{"formula": "InGaSb2O8", "sg": "P-1", "xc": "HSE06", "volume per atom [Å^3/atom]": 11.5}
{"formula": "PbHg2ZnTe4", "sg": "P3m1", "xc": "r2SCAN0", "volume per atom [Å^3/atom]": 35.6}
{"formula": "CoPd3", "sg": "P4/mmm", "case": "+2% biaxial strain in the (001) plane", "xc": "MEAM (force field)", "volume per atom [Å^3/atom]": 14.0}
{"formula": "ReO3-type CaZrF6", "case": "+1.6% (001) biaxial strain", "xc": "rMS-RPBEl", "volume per atom [Å^3/atom]": 21.1}
{"formula": "Pd5PtCu2", "sg": "I4/mmm", "xc": "PET-OMat-S (machine-learned potential)", "volume per atom [Å^3/atom]": 14.5}
{"formula": "MgSnO3", "sg": "P21/m", "xc": "HSE06", "volume per atom [Å^3/atom]": 13.0}
{"formula": "BaMg4La", "sg": "F-43m", "xc": "HSE12", "volume per atom [Å^3/atom]": 31.1}
{"formula": "CoNiW2Sb4", "sg": "P-3m1", "xc": "SevenNet-l3i5 (machine-learned potential)", "remark": "doubtful: it relaxed to a cell whose proportions differ from the given one's by over 8%", "volume per atom [Å^3/atom]": 19.0}
{"formula": "CuS", "sg": "P63mc", "case": "-1.2% (0001) biaxial strain", "xc": "r2SCAN", "volume per atom [Å^3/atom]": 17.0, "expt.": "unstrained CuS (P63/mmc): volume = 16.96 Å³/atom (295 K, diffraction)"}
{"formula": "Sn3Si2Ge2C3", "sg": "Cm", "xc": "SG4", "volume per atom [Å^3/atom]": 16.8}
{"formula": "Na2HgSiS3Se", "sg": "Cm", "xc": "r2SCAN", "volume per atom [Å^3/atom]": 23.4}
{"formula": "Ba3Mg2Cu2P4", "sg": "P-3m1", "xc": "PBEsol", "volume per atom [Å^3/atom]": 23.3}
{"formula": "K2NbO3F", "sg": "I4mm", "xc": "SevenNet-0 (machine-learned potential)", "volume per atom [Å^3/atom]": 16.1}
{"formula": "SiC", "sg": "P42/mnm", "xc": "PBEsol", "volume per atom [Å^3/atom]": 10.9, "expt.": "SiC (R3m): volume = 10.33 Å³/atom (diffraction)"}
{"formula": "Ca2AuAg", "sg": "P4/mmm", "xc": "BLYP", "volume per atom [Å^3/atom]": 25.8}
{"formula": "CaPd2Sn", "sg": "P4/mmm", "xc": "LDA", "volume per atom [Å^3/atom]": 18.0}